* antifluorite K2O (space group #225): r²SCAN V/N 21.5 A^3/atom [measured: volume = 22.22 Å³/atom (diffraction)]